PbCaH$_4$ in P$\bar{6}$m2 by DFT (LDA) => average volume per atom 10.9 Å³ per atom
Ru6CN2 in P312 by SevenNet-0 (machine-learned potential) (remark: doubtful: it relaxed to a cell whose proportions differ from the given one's by over 8%) => average volume per atom 11.4 Å³ per atom
NbCoLa$_2$S$_6$ in P4/mmm by MACE-MPA-0 (machine-learned potential) => average volume per atom 20.4 Å³ per atom
NiCo$_3$Si$_8$ in R$\bar{3}$m, -2% uniaxial strain along [1-100] by DFT (LDA) => average volume per atom 12.2 Å³ per atom
VTaS$_5$ in P2$_1$/m by DFT-r2SCAN => average volume per atom 27.3 Å³ per atom
CuPt-ordered GaInSb$_2$ by DFT (LDA) => average volume per atom 30.8 Å³ per atom
NiPdSi in P$\bar{6}$2m, +3% uniaxial strain along [0001] by DFT-PBEsol => average volume per atom 12.4 Å³ per atom
LiNbS2 in P-6m2, -1% biaxial strain in the (0001) plane by SevenNet-0 (machine-learned potential) => average volume per atom 15.8 Å³ per atom; vs expt.: unstrained LiNbS2 (P63/mmc): volume = 15.49 Å³/atom (diffraction)
CuCo$_8$NbTi$_2$ in Pmm2, -1% biaxial strain in the (001) plane by DFT-r2SCAN => average volume per atom 11.6 Å³ per atom
Al8P7As in Pmm2 by MACE-MPA-0 (machine-learned potential) => average volume per atom 21.0 Å³ per atom
Zr$_2$Hf$_2$C$_3$N in R$\bar{3}$m, +2.4% biaxial strain in the (0001) plane by DFT-PBEsol => average volume per atom 12.7 Å³ per atom
ZrS$_2$ in Fm$\bar{3}$m by DFT-PBEsol => average volume per atom 19.7 Å³ per atom
PtCo$_{10}$Fe$_3$ in P3m1 by SevenNet-l3i5 (machine-learned potential) => average volume per atom 11.1 Å³ per atom
BAl$_2$As$_3$ in P3m1 by MACE-MPA-0 (machine-learned potential) => average volume per atom 20.5 Å³ per atom
Al$_2$CaSi$_2$ in P$\bar{3}$m1 by DFT-PBE => average volume per atom 21.3 Å³ per atom; vs expt.: volume = 21.11 Å³/atom (diffraction)
Ga2AlP3 in I-4m2, +1% uniaxial strain along [100] by GFN1-xTB (tight binding) => average volume per atom 22.2 Å³ per atom
ZrCo$_6$SiGe$_5$ in P6mm by MACE-MPA-0 (machine-learned potential) => average volume per atom 13.1 Å³ per atom
AlB$_5$N$_3$P$_3$ in Cm by PBE+D3(BJ) => average volume per atom 11.8 Å³ per atom
InAsO$_4$ in Cmmm by DFT-PBEsol => average volume per atom 11.1 Å³ per atom
Y$_2$GeSnO$_7$ in Cm, -2.25% biaxial strain in the (010) plane by DFT-PBE => average volume per atom 15.0 Å³ per atom
AlIn$_5$N$_6$ in Cm by DFT-PBE => average volume per atom 15.4 Å³ per atom
AlGa$_6$Sb$_2$As$_5$ in Cm by PET-OMAD-S (machine-learned potential) => average volume per atom 24.3 Å³ per atom
PtMoS$_3$Se in Pm by rVV10 => average volume per atom 21.1 Å³ per atom
pyrochlore Os$_2$Cd$_2$O$_7$ by SevenNet-l3i5 (machine-learned potential) => average volume per atom 12.5 Å³ per atom